DFT results

rock salt potassium chloride (space group Fm-3m) by GGA-PBEsol -> theoretical minimum direct band gap 5.134 eV; vs experiment: band gap 8.7 eV (rock salt, mostly low-temperature values)
monoclinic ZnSnPAs (space group Cc) by HSE03 -> theoretical minimum direct band gap 0.810 eV
rhombohedral AgCu3O2 (space group R-3m) by PBE+U -> theoretical minimum direct band gap 0.850 eV
beta-Si3N4 (space group P63/m) by GGA-PBEsol -> theoretical minimum direct band gap 4.275 eV; vs experiment: Si3N4 (Fd-3m): band gap 4.85 eV (powder, soft X-ray emission and absorption)
trigonal MgGeN2 (magnesium germanium nitride) (space group P3m1), (11-20) face, t_film = 9.7 Å by HSE06@PBE -> theoretical minimum direct band gap 1.856 eV; vs experiment: MgGeN2 (Pna21): band gap 4.28 eV (film, optical transmittance)
zinc blende aluminum arsenide(110) surface, t_film = 10.0 Å by r²SCAN -> theoretical minimum direct band gap 1.611 eV; vs experiment: bulk AlAs (F-43m): smallest direct gap 3.0 eV (300 K)
half-Heusler yttrium platinum antimonide by GGA-PBE -> theoretical minimum direct band gap 0.389 eV; vs experiment: band gap 0.16 eV (high-temperature resistivity)
HfSn3S8 (space group C2/m) by PBE+D3(BJ) -> theoretical minimum direct band gap 0.927 eV
trigonal Al2PAs (space group P3m1) by GGA-PBEsol -> theoretical minimum direct band gap 1.937 eV
LiBiCl2Br2 (space group Cmmm), sheet, 5 layers by PBE0@PBE -> theoretical minimum direct band gap 4.462 eV
tetragonal BaSrCl4(101) surface (space group P4/mmm), t_film = 12.3 Å by GGA-PBE -> theoretical minimum direct band gap 5.242 eV
monoclinic In2Al2S5O(100) surface (space group C2), t_film = 18.1 Å by HSE06@PBE -> theoretical minimum direct band gap 1.828 eV
KH (space group Fm-3m) by rev-vdW-DF2 -> theoretical minimum direct band gap 3.401 eV
wurtzite GaP (space group P63mc), (11-20) surface, 11.5 Å film by GGA-PBEsol -> theoretical minimum direct band gap 1.684 eV; vs experiment: GaP (P63mc): band gap 2.19 eV (nanostructure, film, 10 K, photoluminescence excitation)
orthorhombic Ge2PBr (space group Pmn21), 2D sheet, 2L by rSCAN -> theoretical minimum direct band gap 1.398 eV
monoclinic WSSe (space group Cm) by revPBE -> theoretical minimum direct band gap 1.409 eV; vs experiment: WSSe (alloy, P63/mmc): optical gap 1.77 eV (1 layer, micro-photoluminescence peak)
hexagonal Al2CO (aluminum monoxycarbide) (space group P-6m2) by r2SCAN+rVV10 -> theoretical minimum direct band gap 2.425 eV
monoclinic PbSbS2Br (space group C2/m) by PBE0@PBE -> theoretical minimum direct band gap 2.635 eV
orthorhombic TaNbO5 (space group Pmn21) by HSE06@PBE -> theoretical minimum direct band gap 4.568 eV
trigonal MgZnSSe(11-20) surface (space group P3m1), t_film = 6.0 Å by HSE06@PBE -> theoretical minimum direct band gap 3.680 eV
α-quartz silica(0001) surface (space group P3221), t_film = 9.1 Å by PBEsol+D3 -> theoretical minimum direct band gap 3.794 eV; vs experiment: bulk SiO2 (P42/mnm): optical gap 8.75 eV (single crystal, 290 K, optical absorption threshold)
hexagonal gallium telluride by HSE06@PBE -> theoretical minimum direct band gap 1.122 eV; vs experiment: GaTe (P63/mmc): smallest direct gap 1.45 eV (film, optical transmission)
PbSnS2 (space group C2/m), (100) surface, 20.6 Å film by GGA-PBE -> theoretical minimum direct band gap 0.654 eV
rhombohedral Bi2S3 (bismuth sulfide) (space group R-3m), 2D sheet, layer number N = 1 by HSE06@PBE -> theoretical minimum direct band gap 2.049 eV; vs experiment: Bi2S3 (Pnma): smallest direct gap 1.7 eV (electrodeposited film)